[rev-vdW-DF2] TeO3 (space group P-421c, No. 114): volume per atom = 12.4 Å³ per atom; vs expt.: TeO3 (R-3c): volume 11.35 Å³/atom (diffraction)
[HSE06] In2Al3As4Bi (space group I-4m2, No. 119): volume per atom = 26.7 Å³ per atom
[WC] LaLiF4 (space group P4/mmm): volume per atom = 14.0 Å³ per atom
[r²SCAN+D3(BJ)] Br3F (space group Cmc21): volume per atom = 27.4 Å³ per atom
[SevenNet-l3i5 (machine-learned potential)] Ba2HfSnS6 (space group Pmn21): volume per atom = 26.4 Å³ per atom
[PBEsol] CsGdO2 (space group P63/mmc, No. 194): volume per atom = 18.5 Å³ per atom
[MACE-MPA-0 (machine-learned potential)] SmYCo (space group Immm, No. 71), +0.5% biaxial strain in the (100) plane: volume per atom = 25.3 Å³ per atom
[SevenNet-l3i5 (machine-learned potential)] Fe3Ir2PdNi6 (space group Pmm2, No. 25), -2.4% biaxial strain in the (001) plane: volume per atom = 12.0 Å³ per atom